crystal; space group; case; experiment; functional; result
ordered LaTa0.5Nb0.5O4; P2; +2.25% [100]/[010] shear strain; -; GW (G0W0@r2SCAN); calculated minimum direct band gap 5.638 eV
BiFTe; P3m1; -; -; r2SCANh; "calculated minimum direct band gap 1.829 eV; optical transition energy (median) 4.186 eV"
ordered In0.125Ga0.875Te0.25Se0.75; P3m1; -; -; HSE06+D3; calculated minimum direct band gap 0.837 eV
Bi2NaO6Sc; R3; -; -; WC; calculated minimum direct band gap 0.440 eV
OTl2; R-3m; -; -; LDA; calculated minimum direct band gap 0.544 eV
beta-SSn; Cmcm; -; SSn (α, orthorhombic): smallest direct gap = 1.3 eV; HSE12s; calculated minimum direct band gap 1.189 eV
Cu3POSe3; Cm; -; -; r2SCANh; calculated minimum direct band gap 1.384 eV
AgAuCl4; C2/m; +4.5% uniaxial strain along [001]; -; evGW0@r2SCAN; calculated minimum direct band gap 3.506 eV
ordered In0.625Al0.375P0.5Sb0.5; R3m; +0.8% (0001) biaxial strain; -; HSEsol; "calculated minimum direct band gap 0.229 eV; E_strain 1.455 meV per atom; average in-plane stress (σxx + σyy)/2 (tensile > 0) 1.041 GPa"
GeSe2; P41212; -; GeSe2 (P21/c): band gap = 2.74 eV (at an unstated temperature); PBEsol+D3(BJ); calculated minimum direct band gap 1.461 eV
ClHOSr; P63mc; -; -; HSE06; "calculated minimum direct band gap 6.554 eV; E − E(C2/m) -5.27 meV per atom"
Ba2BiSbO6; R-3; +1% biaxial strain in the (0001) plane; -; GW (G0W0@HSE06); "calculated minimum direct band gap 4.495 eV; optical transition energy (median) 9.135 eV"